| Compound | Space group | Case | Functional | Volume per atom [Å³ per atom] | measured |
|---|---|---|---|---|---|
| V2O5 | P4/n | - | r2SCAN | 12.8 | V2O5 (Pmmn): volume = 12.65 Å³/atom (diffraction) |
| Pt6RhY4Ge6 | Im-3m | - | revTPSS | 17.5 | - |
| WNi2O5 | Cc | - | r2SCAN+U | 10.8 | - |
| ordered In0.4Al0.6N | P63/mmc | - | r2SCAN | 14.6 | - |
| Ag47Ta15Sc46 | Fm-3m | - | r2SCAN | 19.7 | - |
| CuV3O8 | P-1 | - | r2SCAN | 12.6 | - |
| FeSb3O6 | P21/c | - | r2SCAN+U+rVV10 | 14.9 | - |
| ZrCaSe3 | P21/m | - | r2SCAN | 26.9 | - |
| Mn2Ba2F11 | P32 | - | r2SCAN+U | 14.7 | - |
| GeSi2O6 | P42/mnm | - | r2SCAN | 8.3 | - |
| Ru2AgP3 | P42/mmc | - | r2SCAN+rVV10 | 15.1 | - |
| ZrBaO2 | Pma2 | - | r2SCAN | 19.4 | - |
| Mg3Sb2As4 | C2/m | - | r2SCAN+rVV10 | 25.5 | - |
| MoSi | P4/nmm | - | r2SCAN | 13.9 | - |
| SnCuRu2 | Pbcm | - | r2SCAN | 14.9 | - |
| Cu4I3Br | I-42m | - | r2SCAN | 26.1 | - |
| Au3MoP2 | P3 | - | r2SCAN+rVV10 | 16.8 | - |
| AgMo3O14P2 | P21/m | - | r2SCAN+U | 12.8 | volume = 12.81 Å³/atom (diffraction) |
| Ag4Ba2O3 | Immm | - | r2SCAN | 18.2 | - |
| W2TiO6 | Pmn21 | - | r2SCAN+U | 11.3 | - |
| LuY3Cu4Ge2Si2 | Cmcm | - | r2SCAN+rVV10 | 18.4 | - |
| Zr3P4S10 | C2/m | no spin | r2SCAN+rVV10 | 24.1 | - |
| Co4MnY | F-43m | - | revTPSS | 13.4 | - |
| Pd3BaSi5 | C2/m | - | r2SCAN | 19.4 | - |